ZnCdP2S6, sheet, +1% biaxial strain in its plane by DFT (PBE) → computed E$_{g}$^dir 2.318 eV
calcium zirconium oxide CaZrO$_{3}$ (Cm) by MACE-MPA-0 (machine-learned potential) → V/N 13.5 A^3/atom; vs measured: CaZrO3 (Pm-3m): volume 12.99 Å³/atom (diffraction)
GeSb$_{2}$Se$_{4}$ (R3m) by r2SCAN+rVV10 → E$_{f}$ -0.23 eV per atom
Se$_{2}$Te$_{3}$Zn$_{5}$ (R3m) by DFT (PBEsol) → computed electronic band gap 0.52 eV
TiBiFe2O6 (R3), -2% biaxial strain in the (0001) plane by MACE-MPA-0 (machine-learned potential) → V/N 11.9 A^3/atom
tungsten molybdenum selenide WMoSe$_{4}$ (P$\bar{6}$m2), biaxially strained by +2.25% in the (0001) plane, cell otherwise fixed by PBE+D3(BJ) → elastic strain energy 13.27 meV atom⁻¹, average in-plane normal stress (+ tensile, − compressive) 4.780 GPa
barium aluminum arsenide Ba$_{3}$AlAs$_{3}$ (Cmce), biaxial ε$_{∥}$ = +1.5%, (001) plane by DFT (PBEsol) → CBM effective mass 0.63 mₑ
low cristobalite (O$_{2}$Si) by rigid-ion Morse (force field) → bulk modulus 17 GPa; vs measured: bulk modulus 16.4 GPa (α-cristobalite, 298 K, adiabatic)
Pd2InAl3 (Fmm2) by DFT (PBEsol) → mean density of states in a window of roughly ±0.2 eV centred on E$_{F}$ 0.405 states/eV per atom
TaNbAsP (Cm), -1.5% biaxial strain in the (010) plane by SevenNet-l3i5 (machine-learned potential) → V/N 16.8 A^3/atom
intermetallic CaHoPd$_{2}$ (Fm$\bar{3}$m) by rSCAN (remark: not the ground state) → ⟨v$_{F}$⟩ 0.484 10⁵ m/s, electron spin polarization in an energy window around E$_{F}$ -93.70 %, highest spin magnetic moment among all atomic sites 3.629 μB
WMo (Cmme), +1% biaxial strain in the (010) plane by MACE-MPA-0 (machine-learned potential) → lowest zone-centre optic mode frequency (negative when imaginary) 95.53 cm-1
GeSiTiZr (Pmm2) by DFT (PBEsol) (remark: doubtful) → ⟨v$_{F}$⟩ 3.736 10⁵ m/s
sibirskite (BCaHO$_{3}$), biaxial ε$_{∥}$ = -2%, (001) plane by DFT (PBE) (remark: doubtful) → directional harmonic mean hole mass ⟨1/m$_{h}$*⟩⁻¹ 3.863 mₑ
Cd$_{2}$SeTe (Cm), -1.5% [010] uniaxial strain by vdW-DF-cx → CBM effective mass 0.06 mₑ
O$_{6}$Si$_{2}$Ti (C2), biaxial ε$_{∥}$ = +1%, (100) plane by rigid-ion Morse (force field) → elastic strain energy 0.466 meV atom⁻¹, average in-plane normal stress (+ tensile, − compressive) 0.493 GPa